Simulation summary

SCAN predicts that InAl<sub>2</sub>P<sub>2</sub>As (I-4m2, No. 119) has a hole mass (harmonic mean over directions) of 0.277 m_e, a shear modulus (Hill average) of 33.52 GPa, a Young's modulus (Hill average) of 88.15 GPa, an elastic constant C11 of 146.7 GPa and an elastic constant C12 of 32.54 GPa.
PBEsol gives KMgH3 (Pm-3m) (-1.5% uniaxial strain along [111]) a hole mass (harmonic mean over directions) of 0.645 m_e, a shear modulus (Hill average) of 34.91 GPa, a Young's modulus (Hill average) of 80.58 GPa, a uniaxial stress, positive in tension of -1.393 GPa and a Poisson's ratio (Hill average) of 0.154.
r²SCAN+rVV10 predicts that ordered Sc<sub>0.5</sub>Ga<sub>0.5</sub>N (R-3m, No. 166) (in the unit cell of ScInN<sub>2</sub>) has a hole mass (harmonic mean over directions) of 0.608 m_e.
GLLB-SC predicts that SrFI (P4/nmm, No. 129) (remark: doubtful) has a hole mass (harmonic mean over directions) of 0.959 m_e.
PBE+D4 predicts that cubic boron arsenide (F-43m, No. 216) (biaxially strained by +1% in the (001) plane) has a hole mass (harmonic mean over directions) of 0.229 m_e, an energy relative to the unstrained cell of 2.580 meV/atom and a mean in-plane stress, positive in tension of 2.986 GPa.
PBEsol predicts that zinc-blende BP (F-43m) (-2.4% biaxial strain in the (001) plane) has a hole mass (harmonic mean over directions) of 0.268 m_e, an energy relative to the unstrained cell of 17.78 meV/atom and a mean in-plane stress, positive in tension of -10.18 GPa.
LDA predicts that β-cristobalite silica (I-42d, No. 122) (biaxially strained by +2% in the (001) plane) has a hole mass (harmonic mean over directions) of 2.567 m_e, an energy relative to the unstrained cell of 1.114 meV/atom and a mean in-plane stress, positive in tension of 0.659 GPa.
GLLB-SC predicts that CaMg2Bi2 (P-3m1) has a hole mass (harmonic mean over directions) of 0.165 m_e. Measurements on CaMg2Bi2 (P-3m1) find a hole mass of 0.46 m_e (single crystal, density-of-states mass from room-temperature Seebeck and Hall data).